First-principles data

Ba2CoGeO6 (P21) by r2SCAN+U => total magnetic moment per atom 0.00 μB per atom
Sc2Pt (I4/mcm) by DFT-PBE => total magnetic moment per atom 0.00 μB per atom
Ag2S (C2/c) by r2SCAN+D4 => total magnetic moment per atom 0.00 μB per atom
NaNdO2 (I41/amd) by DFT-r2SCAN (remark: 4f moments left out) => total magnetic moment per atom 0.00 μB per atom
Ti3TaNb6 (P4mm) by DFT-PBE => total magnetic moment per atom 0.00 μB per atom
NaTl2RhF6 (Fm-3m) by DFT-PBE => total magnetic moment per atom 0.00 μB per atom
CsReO4 (I41/a) by DFT-PBE => total magnetic moment per atom 0.00 μB per atom
MgIn2S4 (I-4) by DFT-PBE => total magnetic moment per atom 0.00 μB per atom
PtGa2WO6 (Cmmm) by DFT-r2SCAN => total magnetic moment per atom 0.00 μB per atom
CsO2 (Pnma) by r2SCAN+U => total magnetic moment per atom 0.33 μB per atom
IrBS3 (P-31m) by DFT-r2SCAN => total magnetic moment per atom 0.00 μB per atom
Am2Mo3Si4 (P21/c) by DFT-r2SCAN => total magnetic moment per atom 0.00 μB per atom
LiCoPO4 (Pna21) by r2SCAN+U => total magnetic moment per atom 0.00 μB per atom [experiment: LiCoPO4 (olivine, orthorhombic, Pnma): saturation moment per atom 0.5143 μB (along b, pulsed-field magnetization)]
BiGaF6 (R-3) by DFT-r2SCAN => total magnetic moment per atom 0.00 μB per atom
NaAgIn2S4 (P2/m) by DFT-HSE06 => total magnetic moment per atom 0.00 μB per atom
BaHgCrF4 (I-4m2) by r2SCAN+U => total magnetic moment per atom 0.00 μB per atom
YMnO3 (P21/m) by r2SCAN+U => total magnetic moment per atom 0.00 μB per atom [experiment: YMnO3 (hexagonal, P63cm): saturation moment per atom 0.04 μB (in a saturating field, average per Mn over oxygen-deficient strained film on Al2O3 with coexisting ferromagnetic and antiferromagnetic regions, SQUID magnetometry)]
CoSi2 (Pnma) by DFT-r2SCAN => total magnetic moment per atom 0.00 μB per atom
CsGaO2 (Immm) by DFT-r2SCAN => total magnetic moment per atom 0.00 μB per atom
Sc4OsCl5 (C2/m) by DFT-r2SCAN => total magnetic moment per atom 0.00 μB per atom
HfTeS (P3m1) by r2SCAN+rVV10 => total magnetic moment per atom 0.00 μB per atom
Ag2Se (Fd-3m) by DFT-r2SCAN => total magnetic moment per atom 0.00 μB per atom
LiSiON (Iba2) by DFT-r2SCAN => total magnetic moment per atom 0.00 μB per atom
LuSeCl (Pmmn) by r2SCAN+rVV10 => total magnetic moment per atom 0.00 μB per atom